Within r2SCAN, CsC10 in Im-3 (at 300 K) is found to have a lattice contribution to the thermal conductivity of 1.3 W/m·K, a lattice thermal conductivity without isotope scattering of 1.5 W/m·K, a κ$_{lat}$ (grain size 100 nm) of 1.1 W/m·K, a thermal diffusivity α (lattice only) of 0.99 mm²/s, an isochoric heat capacity Cv of 1.35 MJ/(m³ K) and a specific-heat-weighted anharmonic phonon linewidth in percent of frequency of 0.57.
Within r2SCAN, GaPtCa$_{2}$O$_{6}$ in P2$_{1}$/c is found to have an RMS atomic displacement (Ga, a axis, 298 K) of 0.064 angstrom, a u$_{rms}$(Ga) along b at 298 K of 0.064 angstrom, a square root of the c-axis mean-square displacement (MSD) of Ga at 298 K of 0.063 angstrom, an RMS atomic displacement (O, a axis, 298 K) of 0.077 angstrom, a u$_{rms}$(O) along b at 298 K of 0.079 angstrom and a square root of the c-axis mean-square displacement (MSD) of O at 298 K of 0.078 angstrom.
AgAs$_{2}$F$_{12}$ in P$\bar{1}$ was studied in r2SCAN+rVV10, where its specific heat capacity at constant volume c$_{V}$ (T = 298 K) equals 0.599 J g⁻¹ K⁻¹.
Within r2SCAN + spin-orbit coupling, n-type conduction in GaCu$_{2}$BSe$_{4}$ in I$\bar{4}$ is found to have a Seebeck coefficient at 600 K and a carrier concentration of 1e+18 cm⁻³ of -355 uV/K, a Seebeck coefficient at 600 K and a carrier concentration of 1e+19 cm⁻³ of -185 uV/K and a Seebeck coefficient at 600 K and a carrier concentration of 1e+20 cm⁻³ of -112 uV/K.
VAg$_{3}$Se$_{3}$S in R3m was studied in r2SCAN + spin-orbit coupling (remark: The undoped crystal's own electrons and holes change the coefficient by 10 μV/K or more up to 10¹⁸ per cm³ at 600 K and up to 10¹⁹ at 900 K, and the second set's often at heavier doping and lower temperature too. Those values hang on the gap, and on giving electrons and holes the same relaxation time. r2SCAN usually makes a gap too narrow. HSE06 gives these bands a gap of 1.53 eV), where its electrical conductivity per relaxation time σ/τ of the undoped material at 600 K equals 0.012 ×10¹⁸ per Ω m s and its electrical conductivity per relaxation time σ/τ of the undoped material at 900 K equals 0.26 ×10¹⁸ per Ω m s.
Within r2SCAN, BaSrZnP2 in Cmc21 is found to have a temperature coefficient of the band gap at room temperature of -0.15 meV/K, a zero-point renormalization of the band gap of -61 meV, a vibrational correction to the energy gap at room temperature including zero-point motion of -89 meV, a change in band gap from 0 to 300 K of -28 meV and an average ion-clamped dielectric constant of 8.70.
Mn$_{2}$O$_{3}$F in Amm2 was studied in r2SCAN+U, where its mean Mn on-site force constant equals 385 N/m, its mean O on-site force constant equals 234 N/m and its mean F on-site force constant equals 124 N/m.
lutetium nitride (LuN) in Fm$\bar{3}$m was studied in r2SCAN (remark: without LO-TO splitting), where its highest Γ-point phonon frequency equals 226 cm⁻¹. Experiment gives LuN (Fm-3m) a highest zone-centre phonon of 273 cm⁻¹ (film, far-infrared FTIR).